- monoclinic HfZrMo₄O₁₆ [C2/m, No. 12], [100] axis strained uniaxially by +1%: PBEsol volume per atom 16.5 Å3/atom
- C20H8N2S4 [P21/c], at 2 GPa: HSE06+D3 cell length a 10.79 angstrom, length of lattice vector b 4.953 angstrom, unit-cell parameter c 17.06 angstrom, density 1.851 g/cm^3, mean nearest-neighbour distance 1.269 angstrom, smallest first-neighbour distance of hydrogen 1.077 angstrom [measured: C20H8N2S4 (P21/c): a = 11.247, b = 5.014 Å (single crystal, 173.1 K, single-crystal X-ray diffraction, on the paper's own axes)]
- trigonal BaRhBiO₆ [P3̄1m, No. 162]: PBEsol calculated band gap 0.00 eV
- tetragonal Ca₄Au₃Sb [I4/mmm, No. 139]: r2SCAN electronic DOS in a window of about ±0.2 eV centered on the Fermi energy 0.429 states/eV per atom, Voigt–Reuss–Hill shear modulus 26.08 GPa, Young's modulus (Voigt–Reuss–Hill average) 67.06 GPa, c11 84.46 GPa, c12 38.66 GPa, c13 33.84 GPa